Calculated properties

ordered MgS0.5Se0.5 (R3m)
functional: SCAN
volume: 24.2 Å³/atom

Ga5P2As2Sb (Cm), +1% biaxial strain in the (001) plane
functional: GFN1-xTB (tight binding)
energy relative to the unstrained cell: 1.546 meV/atom
mean in-plane stress, positive in tension: 1.016 GPa

NaH (Fm-3m), biaxially strained by +2% in the (001) plane, cell otherwise fixed
functional: HSE06
calculated smallest direct gap: 5.662 eV

ordered CaZr0.5Hf0.5O3 (P4/mmm)
functional: PBE
remark: doubtful
hole mass (harmonic mean over directions): 1.329 m_e

CoB12C2 (R-3m)
functional: PBE
lattice constant a: 5.593 Å
lattice constant c: 12.66 Å

Al4P3As (Amm2), -2.4% biaxial strain in the (001) plane
functional: LDA
lowest optical phonon at the zone centre (negative if imaginary): 73.35 cm⁻¹

Y3AlP4 (Pm-3m)
functional: HSEsol
calculated band gap: 0.00 eV

In2TeSe, sheet, -2% uniaxial strain in its plane, at right angles to a shortest lattice vector
functional: LDA
calculated band gap: 1.00 eV

Cd6S5Se (P-3m1)
functional: PBEsol
shear modulus (Hill average): 36.32 GPa
Young's modulus (Hill average): 94.99 GPa
elastic constant C11: 128.2 GPa
elastic constant C12: 57.84 GPa
elastic constant C13: 60.82 GPa
elastic constant C33: 125.3 GPa

Sc2Ti2Se7 (C2/m)
functional: vdW-DF2
volume: 29.6 Å³/atom

tetrataenite (NiFe), (001) biaxial strain, ε = -0.5%
functional: PBE
strain normal to the (001) plane: 0.491 %

Mn (Fm-3m)
functional: PBE
remark: doubtful
elastic constant C44: 174.2 GPa
Poisson's ratio (Hill average): 0.300
longitudinal speed of sound in a polycrystal: 7.322 km/s
transverse speed of sound in a polycrystal: 3.915 km/s
elastic Debye temperature: 590.2 K
expt.: Mn (A12, I-43m): transverse speed of sound = 3280 m/s; Mn (I-43m): Poisson's ratio = 0.24 (polycrystal, derived from measured elastic moduli), longitudinal speed of sound = 5.56 km/s (298 K), Debye temperature = 409 K (compiled low-temperature limit)

GeBi4Te7 (P-3m1)
functional: HSE06@PBE
calculated band gap: 0.68 eV
expt.: band gap = 0.21 eV (powder, temperature dependence of resistivity in the intrinsic region)

Ti7IrSi8 (Pm)
functional: MACE-MPA-0 (machine-learned potential)
formation energy: -0.70 eV/atom

Pb3Cd3S2Se4 (P4mm), (110) biaxial strain, ε = +1.6%
functional: rev-vdW-DF2
energy relative to the unstrained cell: 5.058 meV/atom
mean in-plane stress, positive in tension: 1.843 GPa

ZrPdSn (F-43m)
functional: MS2
volume: 21.1 Å³/atom
expt.: volume = 21.05 Å³/atom (diffraction)

B2AsSb (P-4m2)
functional: PET-OMat-S (machine-learned potential)
volume: 16.2 Å³/atom

Ba3ZrTi2O9 (Pmm2)
functional: r2SCAN
electron effective mass: 0.82 m_e

ordered Sn0.25Ge0.5Si0.25O2 (C2/m), (001) biaxial strain, ε = -3%
functional: PBE0@PBE
calculated smallest direct gap: 5.501 eV

ordered Hf0.5Zr0.5O2 (P-4m2), -2% [100] uniaxial strain
functional: PBE
electron effective mass: 0.88 m_e

α-Mg
functional: PET-OMat-S (machine-learned potential)
remark: without LO-TO splitting
highest zone-center phonon: 245 cm-1
expt.: highest zone-centre phonon = 7.23 THz (hcp, 290 K, Γ3+ mode, from force-constant fit to measured phonon data)

cubic double perovskite Ba2YNbO6, (111) biaxial strain, ε = +1%
functional: PBE
remark: without LO-TO splitting
highest zone-center phonon: 762 cm-1
expt.: unstrained Ba2YNbO6 (Fm-3m): highest zone-centre phonon = 806 cm⁻¹ (powder, Raman)

TaNbO5 (Pm), biaxially strained by +2.4% in the (010) plane, cell otherwise fixed
functional: PBE
energy relative to the unstrained cell: 21.66 meV/atom
mean in-plane stress, positive in tension: 9.448 GPa

Ba2SnPbO6 (P4/mmm)
functional: SevenNet-0 (machine-learned potential)
remark: without LO-TO splitting
highest zone-center phonon: 640 cm-1

ZnGeN2 (R3m)
functional: MACE-MPA-0 (machine-learned potential)
formation energy: -0.08 eV/atom

LiNbS3 (R-3), +1.5% [1-100] uniaxial strain
functional: HSE06@PBE
calculated band gap: 1.89 eV

tetragonal PbTiO3 (P4mm)
functional: PBEsol
lowest optical phonon at the zone centre (negative if imaginary): 89.28 cm⁻¹
mean electronic relative permittivity: 7.190
long-wavelength refractive index (mean over directions): 2.681
birefringence (extraordinary less ordinary index): -0.111
expt.: electronic permittivity = 7 (300 K), refractive index = 2.668 (ceramic, at 633 nm, 300 K, ellipsometry)

ordered Cd3P0.5As1.5 (R-3m)
functional: PET-OMAD-S (machine-learned potential)
volume: 24.9 Å³/atom

WSi2 (P6/mmm)
functional: PBEsol
volume: 13.8 Å³/atom
expt.: WSi2 (I4/mmm): volume = 13.48 Å³/atom (diffraction)

Ir2NiCu (P-6m2)
functional: SevenNet-0 (machine-learned potential)
lowest optical phonon at the zone centre (negative if imaginary): 48.81 cm⁻¹

LiIn2Sn (Fm-3m)
functional: r2SCAN
remark: doubtful: the cell is unstable against strain in DFT
elastic constant C11: 20.18 GPa
elastic constant C12: 45.91 GPa
elastic constant C44: -3.12 GPa

Si2CO6 (C2), -2% [010] uniaxial strain
functional: PBE
hole mass (harmonic mean over directions): 2.946 m_e
energy relative to the unstrained cell: 1.902 meV/atom
uniaxial stress, positive in tension: -2.476 GPa